{"compound": "HfGeO4", "space_group": "I41/a", "method": "LAK", "isotropic shear modulus [GPa]": 103, "isotropic Young's modulus [GPa]": 269, "isotropic Poisson's ratio": 0.309, "elastic constant C11 [GPa]": 450, "elastic constant C12 [GPa]": 179, "elastic constant C13 [GPa]": 142}
{"compound": "cubic In2O3", "method": "BEEF-vdW", "isotropic shear modulus [GPa]": 56.0, "isotropic Young's modulus [GPa]": 148, "isotropic Poisson's ratio": 0.321, "elastic constant C11 [GPa]": 215, "elastic constant C12 [GPa]": 99.2, "elastic constant C13 [GPa]": 99.2, "measured": "In2O3 (phase not stated): Young's modulus 160.03 GPa (film, 298 K, crystallised by plasma bombardment at -800 V bias, on glass, 30 nm indentation depth, nanoindentation)"}
{"compound": "geversite (PtSb2)", "method": "SCAN", "isotropic shear modulus [GPa]": 73.5, "isotropic Young's modulus [GPa]": 184, "isotropic Poisson's ratio": 0.253, "elastic constant C11 [GPa]": 256, "elastic constant C12 [GPa]": 58.6, "elastic constant C13 [GPa]": 58.6, "measured": "C11 260 GPa (pyrite, single crystal, 298 K, ultrasonic pulse-echo), C12 68 GPa (pyrite, single crystal, 298 K, ultrasonic pulse-echo)"}
{"compound": "rock-salt TiC", "space_group": "Fm-3m", "method": "rev-vdW-DF2", "isotropic shear modulus [GPa]": 186, "isotropic Young's modulus [GPa]": 450, "isotropic Poisson's ratio": 0.210, "elastic constant C11 [GPa]": 540, "elastic constant C12 [GPa]": 118, "elastic constant C13 [GPa]": 118, "measured": "shear modulus 188 GPa (isotropic average), Young's modulus 451 GPa (NaCl type, 298 K), Poisson's ratio 0.19 (bulk value), C11 513 GPa (single crystal, 298 K), C12 113 GPa (cubic, single crystal, 298 K)"}
{"compound": "CuMnO2", "space_group": "C2/m", "method": "rev-vdW-DF2", "isotropic shear modulus [GPa]": 40.9, "isotropic Young's modulus [GPa]": 110, "isotropic Poisson's ratio": 0.342, "elastic constant C11 [GPa]": 110, "elastic constant C12 [GPa]": 53.7, "elastic constant C13 [GPa]": 84.4}
{"compound": "W", "space_group": "Im-3m", "method": "AM05", "isotropic shear modulus [GPa]": 161, "isotropic Young's modulus [GPa]": 416, "isotropic Poisson's ratio": 0.290, "elastic constant C11 [GPa]": 560, "elastic constant C12 [GPa]": 216, "elastic constant C13 [GPa]": 216, "measured": "shear modulus 160.6 GPa (bcc), Young's modulus 407 GPa (bcc, 298 K), Poisson's ratio 0.284 (bcc), C11 501 GPa (bcc, single crystal, 298 K), C12 198 GPa (bcc)"}
{"compound": "YBCO (Ba2YCu3O7)", "method": "r2SCAN", "isotropic shear modulus [GPa]": 65.3, "isotropic Young's modulus [GPa]": 167, "isotropic Poisson's ratio": 0.280, "elastic constant C11 [GPa]": 239, "elastic constant C12 [GPa]": 127, "elastic constant C13 [GPa]": 67.8, "measured": "shear modulus 63.1 GPa (corrected for porosity, extrapolated to 0 K, by ultrasonic pulse-echo measurement, on a polycrystal), Young's modulus 189 GPa (orthorhombic, 300 K, TSMG-textured, AFM force spectroscopy), Poisson's ratio 0.163 (4.2% porosity)"}
{"compound": "buetschliite (K2CaC2O6)", "method": "rVV10", "isotropic shear modulus [GPa]": 23.4, "isotropic Young's modulus [GPa]": 61.6, "isotropic Poisson's ratio": 0.316, "elastic constant C11 [GPa]": 132, "elastic constant C12 [GPa]": 44.4, "elastic constant C13 [GPa]": 34.8}
{"compound": "rocksalt HfN", "method": "BLYP", "isotropic shear modulus [GPa]": 138, "isotropic Young's modulus [GPa]": 348, "isotropic Poisson's ratio": 0.265, "elastic constant C11 [GPa]": 512, "elastic constant C12 [GPa]": 114, "elastic constant C13 [GPa]": 114, "measured": "shear modulus 174 GPa (rock salt), Young's modulus 464 GPa (NaCl type), Poisson's ratio 0.25 (cubic), C11 679 GPa (rock salt), C12 119 GPa (295 K, neutron scattering)"}
{"compound": "CsSCN", "space_group": "Pnma", "method": "PBE+D3", "isotropic shear modulus [GPa]": 4.14, "isotropic Young's modulus [GPa]": 11.2, "isotropic Poisson's ratio": 0.353, "elastic constant C11 [GPa]": 18.8, "elastic constant C12 [GPa]": 6.4, "elastic constant C13 [GPa]": 14.4}
{"compound": "alpha-WB", "space_group": "I41/amd", "method": "vdW-DF3-opt2", "isotropic shear modulus [GPa]": 204, "isotropic Young's modulus [GPa]": 514, "isotropic Poisson's ratio": 0.257, "elastic constant C11 [GPa]": 567, "elastic constant C12 [GPa]": 244, "elastic constant C13 [GPa]": 239, "measured": "WB (β, orthorhombic Bf CrB-type, Cmcm): Young's modulus 608 GPa"}
{"compound": "cubic BaF2", "space_group": "Fm-3m", "method": "SCAN", "isotropic shear modulus [GPa]": 25.0, "isotropic Young's modulus [GPa]": 66.2, "isotropic Poisson's ratio": 0.322, "elastic constant C11 [GPa]": 94.4, "elastic constant C12 [GPa]": 46.0, "elastic constant C13 [GPa]": 46.0, "measured": "shear modulus 25.1 GPa (fluorite), Young's modulus 65.3 GPa (single crystal, in the (111) plane, from single-crystal elastic compliances), Poisson's ratio 0.31 (cubic, 293 K, polycrystal average from single-crystal data), C11 91.99 GPa (single crystal, 298 K), C12 41.8 GPa (single crystal, 298 K)"}
{"compound": "paraelectric SbSI", "space_group": "Pnma", "method": "LDA", "isotropic shear modulus [GPa]": 14.5, "isotropic Young's modulus [GPa]": 36.6, "isotropic Poisson's ratio": 0.265, "elastic constant C11 [GPa]": 40.6, "elastic constant C12 [GPa]": 16.2, "elastic constant C13 [GPa]": 10.8}
{"compound": "cyanospinel K2CdC4N4", "method": "vdW-DF-cx", "isotropic shear modulus [GPa]": 2.83, "isotropic Young's modulus [GPa]": 7.99, "isotropic Poisson's ratio": 0.413, "elastic constant C11 [GPa]": 19.9, "elastic constant C12 [GPa]": 13.1, "elastic constant C13 [GPa]": 13.1}
{"compound": "hexagonal La2O3", "method": "BLYP", "isotropic shear modulus [GPa]": 30.9, "isotropic Young's modulus [GPa]": 84.6, "isotropic Poisson's ratio": 0.368, "elastic constant C11 [GPa]": 184, "elastic constant C12 [GPa]": 109, "elastic constant C13 [GPa]": 71.0}
{"compound": "cubic BAs", "space_group": "F-43m", "method": "vdW-DF-cx", "isotropic shear modulus [GPa]": 126, "isotropic Young's modulus [GPa]": 290, "isotropic Poisson's ratio": 0.145, "elastic constant C11 [GPa]": 271, "elastic constant C12 [GPa]": 68.8, "elastic constant C13 [GPa]": 68.8, "measured": "shear modulus 128 GPa (zinc blende, single crystal, from measured elastic constants), Young's modulus 388 GPa (cubic, single crystal), Poisson's ratio 0.22 (cubic), C11 285 GPa (zinc blende, single crystal, surface acoustic waves and picosecond ultrasonics), C12 79.5 GPa (zinc blende, single crystal, from C11 and literature bulk modulus)"}
{"compound": "rocksalt CaSe", "method": "BLYP", "isotropic shear modulus [GPa]": 30.8, "isotropic Young's modulus [GPa]": 75.0, "isotropic Poisson's ratio": 0.219, "elastic constant C11 [GPa]": 92.4, "elastic constant C12 [GPa]": 20.5, "elastic constant C13 [GPa]": 20.5}
{"compound": "Ti2AlC MAX phase", "space_group": "P63/mmc", "method": "RPBE", "isotropic shear modulus [GPa]": 110, "isotropic Young's modulus [GPa]": 257, "isotropic Poisson's ratio": 0.172, "elastic constant C11 [GPa]": 291, "elastic constant C12 [GPa]": 58.6, "elastic constant C13 [GPa]": 55.1, "measured": "shear modulus 118 GPa, Young's modulus 277 GPa (polycrystal, ultrasonic speeds of sound), Poisson's ratio 0.169 (300 K, resonant ultrasound spectroscopy)"}
{"compound": "wolframite-type WMgO4", "method": "AM05", "isotropic shear modulus [GPa]": 62.3, "isotropic Young's modulus [GPa]": 162, "isotropic Poisson's ratio": 0.303, "elastic constant C11 [GPa]": 212, "elastic constant C12 [GPa]": 92.7, "elastic constant C13 [GPa]": 94.8}
{"compound": "C15 Cr2Nb", "space_group": "Fd-3m", "method": "vdW-DF-cx", "isotropic shear modulus [GPa]": 61.9, "isotropic Young's modulus [GPa]": 172, "isotropic Poisson's ratio": 0.388, "elastic constant C11 [GPa]": 328, "elastic constant C12 [GPa]": 219, "elastic constant C13 [GPa]": 219, "measured": "shear modulus 81.7 GPa (experiment quoted from Thoma et al. 1997), Young's modulus 220 GPa (Laves, 298 K, approximate value), Poisson's ratio 0.34 (experiment quoted from Chu et al. 1995)"}
{"compound": "fcc Ir", "space_group": "Fm-3m", "method": "vdW-DF2", "isotropic shear modulus [GPa]": 165, "isotropic Young's modulus [GPa]": 409, "isotropic Poisson's ratio": 0.241, "elastic constant C11 [GPa]": 443, "elastic constant C12 [GPa]": 173, "elastic constant C13 [GPa]": 173, "measured": "shear modulus 208.88 GPa (A1 (fcc)), Young's modulus 530 GPa, Poisson's ratio 0.26, C11 580 GPa (single crystal, 300 K), C12 249 GPa (fcc)"}
{"compound": "C15 V2Hf", "space_group": "Fd-3m", "method": "LDA", "isotropic shear modulus [GPa]": 9.40, "isotropic Young's modulus [GPa]": 27.7, "isotropic Poisson's ratio": 0.473, "elastic constant C11 [GPa]": 187, "elastic constant C12 [GPa]": 159, "elastic constant C13 [GPa]": 159, "measured": "Poisson's ratio 0.37 (300 K, ultrasonic), C11 128 GPa (Laves C15, 200 K), C12 102 GPa (Laves C15, 200 K)"}
{"compound": "β-FeB", "space_group": "Pnma", "method": "B3LYP", "isotropic shear modulus [GPa]": 117, "isotropic Young's modulus [GPa]": 275, "isotropic Poisson's ratio": 0.177, "elastic constant C11 [GPa]": 250, "elastic constant C12 [GPa]": 49.7, "elastic constant C13 [GPa]": 67.9, "measured": "Young's modulus 600 GPa (orthorhombic), Poisson's ratio 0.15"}
{"compound": "SnHf2C MAX phase", "space_group": "P63/mmc", "method": "revPBE+D3", "isotropic shear modulus [GPa]": 98.2, "isotropic Young's modulus [GPa]": 242, "isotropic Poisson's ratio": 0.234, "elastic constant C11 [GPa]": 269, "elastic constant C12 [GPa]": 67.6, "elastic constant C13 [GPa]": 108, "measured": "Young's modulus 237 GPa"}